Calculated properties

PET-OMat-S (machine-learned potential) run on intermetallic Ni3Cu7 (Cm, no. 8) finished: bulk elastic modulus = 162 GPa
PET-OMat-S (machine-learned potential) run on Al2PtRhFe2Ti2 (P-4m2, no. 115) finished: bulk elastic modulus = 189 GPa
PET-OMat-S (machine-learned potential) run on HfV6Mn2 (C2/m) finished: bulk elastic modulus = 181 GPa
HSE06 run on Ca2Ir4InSi3 (calcium iridium indium silicide) (P-4m2, no. 115) finished: bulk elastic modulus = 158 GPa
PBEsol run on CaAuF5 (calcium gold fluoride) (P-1, no. 2) finished: bulk elastic modulus = 18 GPa
PET-OMat-S (machine-learned potential) run on PdScNS (P4/mmm, no. 123) finished: bulk elastic modulus = 145 GPa
PET-OMat-S (machine-learned potential) run on intermetallic Ru3PtPdNi7 (Fmmm, no. 69) finished: bulk elastic modulus = 209 GPa
rev-vdW-DF2 run on ZrS2 (P63mc) finished: bulk elastic modulus = 37 GPa [measured: ZrS2 (P-3m1): bulk modulus = 32.7 GPa (powder, synchrotron XRD without pressure medium)]
PBEsol run on gallium(II) selenide (Fm-3m, no. 225) finished: bulk elastic modulus = 71 GPa [measured: GaSe (P-6m2): bulk modulus = 34 GPa (give or take 2, by compression)]
r²SCAN+rVV10 run on HfZrPtS6 (hafnium zirconium platinum sulfide) (Cm, no. 8), in the HfZrPtSe6 lattice finished: bulk elastic modulus = 15 GPa
PET-OMat-S (machine-learned potential) run on CaFePdSi2 (calcium iron palladium silicide) (I-4m2, no. 119) finished: bulk elastic modulus = 105 GPa
MACE-MPA-0 (machine-learned potential) run on intermetallic Ni2CuSn4 (R-3m, no. 166) finished: bulk elastic modulus = 81 GPa
PET-OMAD-S (machine-learned potential) run on intermetallic CaTiIrAl (P-42m, no. 111) finished: bulk elastic modulus = 117 GPa
PET-OMat-S (machine-learned potential) run on CaYSe2 (Imma) finished: bulk elastic modulus = 60 GPa
SevenNet-0 (machine-learned potential) run on InGaAlSb3 (indium gallium aluminum antimonide) (P1, no. 1), P1 atomic arrangement finished: bulk elastic modulus = 35 GPa
PET-OMAD-S (machine-learned potential) run on intermetallic LaMg5 (F-43m, no. 216) finished: bulk elastic modulus = 33 GPa
EAM (force field) run on CoNi4Cu2 (C2/m) finished: bulk elastic modulus = 163 GPa
PET-MAD-S 1.6 (machine-learned potential) run on BaSiCl6 (Fm-3m) finished: bulk elastic modulus = 25 GPa
SevenNet-0 (machine-learned potential) run on SbGaBr6 (R-3, no. 148) finished: bulk elastic modulus = 13 GPa
PBEsol run on Cd2MgSSe2 (Imm2, no. 44) finished: bulk elastic modulus = 53 GPa
WC run on WCo2Zn (P4/mmm) finished: bulk elastic modulus = 239 GPa
PBEsol run on CaPuO4 (calcium plutonium oxide) (R-3m, no. 166) finished: bulk elastic modulus = 147 GPa
r2SCAN run on Y3PtAg2 (P4/mmm) finished: bulk elastic modulus = 84 GPa
PET-OMat-S (machine-learned potential) run on intermetallic Co2Ni3 (I4/mmm, no. 139) finished: bulk elastic modulus = 194 GPa